Computed values

delta-titanium hydride, -0.75% equibiaxial strain in (110); PET-OMat-S (machine-learned potential); volume: 7 Å³/atom; vs observed: unstrained TiH2 (Fm-3m): volume 7.25 Å³/atom (diffraction)
ordered Cs0.5K0.5Cl (R-3m, No. 166), -0.5% equibiaxial strain in (0001); PBEsol; volume: 35 Å³/atom
Sn2Pb3S2Se3 (R3m, No. 160), +1.5% equibiaxial strain in (001); PBE; volume: 29 Å³/atom
NbTaTiN3 (P3m1, No. 156); PBE; volume: 10 Å³/atom
Nb2Ta2TiN5 (R3m, No. 160), pressure: 4 GPa; PBE; volume: 10 Å³/atom
ordered In0.2Ga0.6Al0.2Sb (Imm2, No. 44), +2.4% equibiaxial strain in (001); MACE-MPA-0 (machine-learned potential); volume: 32 Å³/atom
ScB3N4 (Pmm2); PBE+D3(BJ); volume: 11 Å³/atom
lead zirconate (PbZrO3) (Cmcm, No. 63); PBEsol; volume: 14 Å³/atom; vs observed: PbZrO3 (Pbam): volume 14.25 Å³/atom (300 K, diffraction)
LuCs3Cl3Br3 (R3m, No. 160); PBEsol; volume: 42 Å³/atom
BiNbLi2O6 (R-3, No. 148); PET-OMAD-S (machine-learned potential); volume: 11 Å³/atom
SbNbO4 (P-1, No. 2); MACE-MPA-0 (machine-learned potential); volume: 15 Å³/atom; vs observed: SbNbO4 (Pna21): volume 13.47 Å³/atom (diffraction)
MnFe2Ni2 (I4mm), -1% uniaxial strain along [001]; MEAM (force field); volume: 12 Å³/atom